formula & space group & system & experiment & theory & remark & result \\
\hline
intermetallic CaMg₈Pd₄ & I4/mmm, #139 & - & - & DFT (r2SCAN) & - & volume 19.2 Å³/atom \\
CdIn4Sb4S & Imm2 & - & - & hybrid DFT (HSE06) & - & calculated band gap 0.37 eV \\
AgCa₇Ce₈H₄₈Re₈ & F4̄3m, #216 & - & - & hybrid DFT (HSE06) & - & calculated band gap 0.46 eV \\
CdHfN2 & P3m1 & - & - & DFT (r2SCAN) & - & calculated band gap 1.45 eV \\
As₂GeSe₄ & R3̄m, #166 & - & - & HSE06+D3 & - & net magnetic moment 0.00 μB/atom \\
zinc tin oxide (ZnSn₂O₅) & Cmcm, #63 & (110) face & - & DFT (r2SCAN) & - & ionization energy 6.48 eV \\
MgO₅Te₂ & Pbcn, #60 & - & volume 14.44 Å³/atom (295 K, diffraction) & HSEsol & - & volume 14.1 Å³/atom \\
chalcopyrite-type P₂SiZn & - & - & bulk modulus 97.5 GPa (powder) & DFT (r2SCAN) & - & bulk modulus 94 GPa \\
half-Heusler BiGdPd & - & H at an interstitial site & - & DFT (r2SCAN) & may include the filling of a band & binding energy of one added H atom -1.00 eV \\
Er₃SbTe₂ & Immm, #71 & - & - & DFT (r2SCAN) & - & adsorption energy of H by r2SCAN -0.032 eV; adsorption energy of CO by r2SCAN -0.93 eV; adsorption energy of H less that of CO by r2SCAN 0.89 eV \\
PbCd16Zn7Se16S8 & Pm & - & - & HSEsol & - & calculated band gap with spin-orbit coupling 1.48 eV; density 5.45 g/cm³; energy above competing phases 42 meV/atom \\
manganese platinum germanide (Mn₂Pt₅Ge) & Cmmm, #65 & - & - & DFT (r2SCAN) & - & shear modulus 74 GPa; Young's modulus 197 GPa \\
intermetallic U₂Pt₃Al & P6₃/mmc, #194 & - & - & DFT (r2SCAN) & - & density 16.41 g/cm³; energy above competing phases -2 meV/atom; cohesive energy 6.20 eV/atom; states at Fermi level 0.58 per eV per atom \\
lead tin oxide (Pb₆SnO₈) & F4̄3m, #216 & - & - & a search for surface states (r2SCAN) & - & calculated reach of empty surface states into the gap 0.00 eV; calculated reach of filled surface states into the gap 0.27 eV; calculated part of the gap that surface states fill 0.27 eV \\
Bi23TcTe24Se24 & Cm & - & - & DFT (r2SCAN) & - & density 6.69 g/cm³; energy above competing phases 70 meV/atom; cohesive energy 2.67 eV/atom \\
PrIr2Zn4 & P42/mnm & (111) surface & - & DFT (r2SCAN) & - & surface energy 1.33 J/m2 \\